Q: What does HSE06 give for SiPN3 in P21?
A: The computed VBM–CBM gap is 5.78 eV.

Task: estimate the r2SCANh result for orthorhombic Hg2MgTe3 in Imm2, no. 44.
Answer: computed VBM–CBM gap 1.05 eV

Q: What does HSE06 give for monoclinic HgAg2SiSe4 in Pc, no. 7?
A: The computed VBM–CBM gap is 1.40 eV.

Task: estimate the r2SCAN result for tetragonal In5Hf2 in P4/mbm, no. 127.
Answer: computed VBM–CBM gap 0.00 eV

Task: estimate the HSE06 result for Rb3NaCr2O8 in P-3m1.
Answer: computed VBM–CBM gap 4.54 eV

Q: What does HSE06 give for Pr2PdO4 in Cmce (remark: 4f levels left out)?
A: The computed VBM–CBM gap is 1.44 eV.

Q: What does r2SCAN give for InGa4 in Imma?
A: The computed VBM–CBM gap is 0.00 eV.

Q: What does DD-r2SCANH with spin-orbit coupling give for cubic ordered Cd0.25Zn0.75S in P-43m, no. 215?
A: The computed VBM–CBM gap is 3.51 eV.
Measurements on Cd0.25Zn0.75S (alloy, P63mc) find a band gap of 3.2 eV (film, optical absorption).

Q: What does HSE06 give for triclinic InZn3CuS5 in P1, no. 1?
A: The computed VBM–CBM gap is 2.18 eV.

Task: estimate the HSE06 result for inverse spinel Mg2SnO4 in Imma.
Answer: computed VBM–CBM gap 4.48 eV

Task: estimate the HSEsol result for monoclinic BiAlB2O6 in C2, no. 5.
Answer: computed VBM–CBM gap 5.61 eV

Q: What does TASK give for rhombohedral GaAgSiO4 in R3c, no. 161?
A: The computed VBM–CBM gap is 4.00 eV.